Computed values

Formula	Space group	Case	Functional	Remark	Result	experiment
Ge2Sn	P-3m1	-	GGA-PBE	-	volume 28.1 Å³ per atom	-
Pt2GeSi	Pmn2_1	-	GGA-PBE	-	lattice constant a 3.654 Å; lattice constant b 5.796 Å; lattice constant c 6.092 Å; density 12.63 g/cm³; mean distance to the nearest neighbour 2.483 Å; shortest distance between two atoms 2.443 Å	-
Sn3GeS4Se4	P3m1	-	PBE+D3(BJ)	-	elastic constant C33 31.86 GPa; elastic constant C44 10.50 GPa; Poisson's ratio (Hill average) 0.252	-
Ti2N2O	Cmc2_1	-	SevenNet-0 (machine-learned potential)	-	formation energy -1.86 eV per atom	-
In2GaAs2Sb(010) surface	Imm2	19.6 Å film	SevenNet-0 (machine-learned potential)	-	surface energy 0.46 J/m²	-
Pb2SnSe3	P-3m1	-	r²SCAN+rVV10	-	formation energy -0.59 eV per atom	-
gold	Im-3m	-	GGA-PBEsol	-	volume 17.4 Å³ per atom	Au (Fm-3m): volume = 16.88 Å³/atom (293 K, diffraction)
GaAlAsSb	P3m1	-	GGA-PBE	-	lattice constant a 4.211 Å; lattice constant c 6.951 Å; density 4.564 g/cm³; mean distance to the nearest neighbour 2.549 Å; shortest distance between two atoms 2.512 Å	-
FeCo2Pt3	P4/mmm	-	GGA-PBEsol	-	formation energy -0.11 eV per atom	-
VTiCN(11-20) surface	R3m	8.8 Å film	GGA-PBEsol	-	surface energy 3.04 J/m²	-
rhombohedral lanthanum gallium oxide(11-20) surface	-	8.3 Å film	PBEsol+D3	doubtful: it includes the strain energy of another functional's geometry	surface energy 1.52 J/m²	-
Ba3SrCo4O12	Pm	Fe substituting for Co (site 1 of 4), 25% Fe	r²SCAN	-	density of states within about 0.4 eV of the Fermi level 0.264 states/eV per atom; spin polarisation near the Fermi level -85.16 %; net spin moment of the cell 5 μB; largest spin moment on one atom 2.131 μB	-
ScInN2(11-20) surface	R-3m	8.2 Å film	GGA-PBE	-	mean distance to the nearest neighbour 2.189 Å; distance between the film's outermost nuclei 6.553 Å; shortest distance between two atoms 2.081 Å	-
orthorhombic platinum monosilicide(100) surface	-	5.6 Å film	rev-vdW-DF2	-	work function 5.32 eV	PtSi (Pnma): work function = 5.4 eV (300 K)
Sb4SSeTe4	Cm	-	PET-MAD-S 1.6+D3(BJ) (machine-learned potential)	-	lowest optical phonon at the zone centre (negative if imaginary) 35.08 cm⁻¹	-
gallium(III) antimonide(110) surface	-	8.8 Å film	r²SCAN+D3(BJ)	doubtful: it includes the strain energy of another functional's geometry	surface energy 0.67 J/m²	-